{"compound": "CaAl2Ge2O8", "space_group": "P-3, #147", "method": "rigid-ion Morse (force field)", "bulk modulus [GPa]": 103}
{"compound": "RbLi2Bi", "space_group": "Pmmn, #59", "method": "PBEsol+SOC", "bulk modulus [GPa]": 15}
{"compound": "LaY2In", "space_group": "P4/mmm, #123", "method": "PET-MAD-S 1.6 (machine-learned potential)", "bulk modulus [GPa]": 41}
{"compound": "Y2Pd2Ge", "space_group": "Immm, #71", "method": "MACE-MPA-0 (machine-learned potential)", "bulk modulus [GPa]": 90}
{"compound": "Mg3SnTe4", "space_group": "P4/mmm, #123", "method": "vdW-DF", "bulk modulus [GPa]": 41}
{"compound": "Ca2BiIO6", "space_group": "R3, #146", "method": "DFT (PBEsol)", "bulk modulus [GPa]": 77}
{"compound": "BaCaMo2O8", "space_group": "I-4, #82", "method": "PET-OMat-S (machine-learned potential)", "bulk modulus [GPa]": 61}
{"compound": "W2Rh2CuAl3", "space_group": "P4mm, #99", "method": "PET-MAD-S 1.6 (machine-learned potential)", "bulk modulus [GPa]": 183}
{"compound": "LaPtNiSn", "space_group": "R3m", "method": "DFT (PBEsol)", "bulk modulus [GPa]": 94}
{"compound": "indium phosphate", "space_group": "Cmmm, #65", "method": "SevenNet-l3i5 (machine-learned potential)", "bulk modulus [GPa]": 193, "measured": "InPO4 (Cmcm): bulk modulus 97 GPa (powder, synchrotron XRD in a diamond anvil cell)"}
{"compound": "TaNbN2", "space_group": "Pmma, #51", "method": "PET-OMat-S (machine-learned potential)", "bulk modulus [GPa]": 338}
{"compound": "CsAuF5", "space_group": "C2/m, #12", "method": "r2SCAN meta-GGA", "bulk modulus [GPa]": 21}
{"compound": "Ag2ZnBr4", "space_group": "I-4, #82", "method": "SevenNet-0 (machine-learned potential)", "bulk modulus [GPa]": 12}
{"compound": "pentalithium aluminate", "space_group": "P2/m, #10", "method": "SevenNet-l3i5 (machine-learned potential)", "bulk modulus [GPa]": 105}
{"compound": "CaPdP2O6", "space_group": "R3, #146", "method": "MACE-MPA-0 (machine-learned potential)", "remark": "doubtful: the cell is unstable against strain in DFT", "bulk modulus [GPa]": 21}
{"compound": "ZrTi3S8", "space_group": "R-3m, #166", "method": "WC", "bulk modulus [GPa]": 51}